Calculated properties

- ZrZn (R-3m): r2SCAN+rVV10 energy of formation -0.30 eV per atom
- Y2O(PO4)F (Cc, #9): r²SCAN net moment 0.00 μB per atom
- Ca3Sc2Ge3O12 (Ia-3d): r²SCAN volume 12.2 Å³ per atom [lab value: volume 12.24 Å³/atom (diffraction)]
- La2CCl2 (R-3m, #166): HSE06 calculated least direct gap 1.18 eV
- Fe2Ga3 (P4/m, #83): r²SCAN density 8.04 g/cm³, cohesive energy 3.53 eV/atom, states at Fermi level 0.234 per eV per atom
- PtBrCl (P21, #4): HSE06+D3 volume 23.4 Å³ per atom
- Ti4MnGa3 (I4/mcm, #140), non-spin-polarized: r²SCAN volume 15.1 Å³ per atom
- Y12Ni5Cu2 (Imm2): r²SCAN largest atomic moment 0.12 μB, magnetisation 0.06 T, size of the spin polarisation at Fermi level 20 %, lead of parallel spins over the best other order 12 meV per magnetic atom